Calculated properties

[rev-vdW-DF2] BN in P-6m2, V_{N} (q = 0) center (site 1 of 2), 36 atoms per supercell: net spin magnetization integrated over the cell = 0.968 μ_B, largest atomic spin magnetic moment = 0.090 μ_B
[DFT (PBEsol)] MgCd2PAs in P3m1: shear modulus (VRH average) = 23.35 GPa, Hill-averaged Young's modulus = 62.36 GPa, elastic stiffness c11 = 104.6 GPa, elastic stiffness c12 = 55.63 GPa, elastic stiffness c13 = 36.14 GPa, elastic stiffness c33 = 104.8 GPa
[DFT (PBE)] FeCu in P4/mmm, (110) surface, 5.2 Å film: magnetic moment per atom = 1.47 μ_B/atom
[DFT (PBEsol)] PbFCl-type BaFI(1 0 0), film 6.9 angstroms in thickness: conduction band minimum below the vacuum level = 1.57 eV
[r2SCAN+D3(BJ)] β-Ga2Se3(0 1 0) in Cc, film 6.0 angstroms in thickness (remark: doubtful: it includes the strain energy of another functional's geometry): specific surface energy = 0.47 J/m2
[DFT-LDA] Nb3Sb in P42/mmc, under -2.4% of biaxial strain in the (001) plane: N(E) within ~0.4 eV of E_F = 0.553 states/eV per atom
[DFT (PBEsol)] HgZn2Se3 in Imm2: average volume per atom = 24.3 Å^3/atom
[DFT (PBEsol)] LaAg2(1 1 0) in Imma, film 10.0 angstroms in thickness: mean nearest-neighbor separation = 2.875 Å, slab thickness between the outermost nuclei = 9.151 Å, shortest interatomic distance d_min = 2.756 Å
[r2SCAN meta-GGA] PtNi3(1 0 0) in C2/m, film 12.7 angstroms in thickness: N(E) within ~0.2 eV of E_F = 0.993 states/eV per atom, spin polarisation near the Fermi level = -67.40 %, largest atomic spin magnetic moment = 0.997 μ_B
[DFT (PBEsol)] Mg2SnGeO6 in R3: density ρ = 5.378 g/cc, mean nearest-neighbor separation = 1.955 Å, unit-cell parameter a = 5.134 Å, c lattice constant = 13.63 Å, mean Mg–neighbor distance (3 nearest neighbors) = 2.030 Å
[DFT (PBE)] W5Ge3 in P63/mcm, W_{Ge} (q = 0) center, 32-atom supercell, Ge-rich conditions (remark: doubtful: it includes the strain energy of another functional's geometry): E_form = -0.38 eV
[HSE06@PBE] cinnabar HgTe(10-10), film 17.8 angstroms in thickness: calculated direct band gap = 1.343 eV; vs expt.: bulk HgTe (F-43m): band gap = 0 eV (a semimetal, at an unstated temperature)
[DFT-LDA] HfZrTaSe6 in P312, sheet, 2 layers: work function = 5.29 eV
[DFT-LDA] GeCSi6 in Cm, (010) surface, 3.7 Å film: ionization potential = 5.12 eV
[DFT-LDA] InGa2As2Sb in P3m1, (11-20) surface, 8.5 Å film: conduction band minimum below the vacuum level = 4.17 eV
[DFT (PBEsol)] In2AlP3 in P3m1, neutral P-on-Al antisite, 24-atom cell, from the pure elements: E_form = 2.54 eV
[DFT (PBE)] ZrNbC2 in R-3m, neutral N interstitial, 28-atom cell: N(E) within ~0.4 eV of E_F = 0.278 states/eV per atom
[rigid-ion Morse (force field)] ordered Sn0.25Si0.75O2 in C2: average volume per atom = 14.8 Å^3/atom
[DFT (PBE)] LuBiAl2O6 in R3, Ge_{Bi} center, 1/4 substitution: net spin magnetization integrated over the cell = 0.998 μ_B, largest atomic spin magnetic moment = 0.286 μ_B
[DFT (PBEsol)] CuNi5O8 in F-43m: N(E) within ~0.4 eV of E_F = 0.573 states/eV per atom, mixing energy relative to Ni3O4 and Cu3O4 in the Fd-3m structure = -50.80 meV atom⁻¹
[rev-vdW-DF2] 3R-MoTe2, two-dimensional (2D) nanosheet, 2-layer slab (remark: doubtful): ionization potential = 5.07 eV; vs expt.: MoTe2 (P63/mmc): ionisation energy = 4.9 eV ((0001) face, photoemission)
[DFT-LDA] Ti2TaNbSi8 in Cm: N(E) within ~0.4 eV of E_F = 0.398 states/eV per atom
[HSE06@PBE] vacancy-ordered double perovskite Cs2SnI6(1 1 1), film 7.0 angstroms in thickness: calculated band-gap energy = 1.45 eV
[DFT-LDA] YCl in R-3m, two-dimensional (2D) nanosheet, 2-layer slab: work function = 5.03 eV
[DFT (PBE)] pyrite-type PtBi2(0 0 1) in Pa-3, film 13.4 angstroms in thickness: N(E) within ~0.2 eV of E_F = 0.357 states/eV per atom
[PET-OMat-S (machine-learned potential)] InGaS3(11-20) in R3c, film 6.4 angstroms in thickness: specific surface energy = 0.22 J/m2
[WC] zinc-blende GaSb in F-43m, (110) surface, 17.1 Å film (remark: doubtful: it includes the strain energy of another functional's geometry): specific surface energy = 0.56 J/m2
[DFT (PBE)] TiRuTe in F-43m, Sb_{Te} center, 1/8 substitution (remark: doubtful: the moment doesn't fit the electron count, so bands are partly filled on this k-mesh): net spin magnetization integrated over the cell = 0.514 μ_B, largest atomic spin magnetic moment = 0.085 μ_B
[DFT (PBE)] ScGaAlN3(11-20) in P3m1, film 9.2 angstroms in thickness: mean nearest-neighbor separation = 1.932 Å, slab thickness between the outermost nuclei = 8.193 Å, shortest interatomic distance d_min = 1.865 Å
[DFT (PBEsol)] NiRu in P4/mmm, (110) surface, 10.9 Å film: mean nearest-neighbor separation = 2.503 Å, slab thickness between the outermost nuclei = 8.946 Å, shortest interatomic distance d_min = 2.468 Å
[PBE+D3(BJ)] ordered Mo0.5W0.5Se2 in P-6m2, V_{W} (q = 0) center, 24 atoms per supercell (remark: doubtful: the moment doesn't fit the electron count, so bands are partly filled on this k-mesh): net spin magnetization integrated over the cell = 0.750 μ_B, largest atomic spin magnetic moment = 0.097 μ_B
[DFT (PBEsol)] GeO2(0 0 1) in I41/amd, film 6.8 angstroms in thickness: work function = 6.66 eV; vs expt.: GeO2 (rutile, P42/mnm): work function = 5.5 eV